MACE-MPA-0 (machine-learned potential) run on B1 scandium antimonide finished: mean atomic volume = 26 Å^3/atom; vs experiment: volume = 25.14 Å³/atom (diffraction)
PBEsol run on Sn2HfPb3S9 in #65 finished: mean atomic volume = 25 Å^3/atom
PET-OMAD-S+D3(BJ) (machine-learned potential) run on monoclinic indium monoselenide in #12 finished: mean atomic volume = 24 Å^3/atom
MACE-MPA-0 (machine-learned potential) run on InTlHg4Sr2 in #166, -1.2% uniaxial strain along [0001] finished: mean atomic volume = 28 Å^3/atom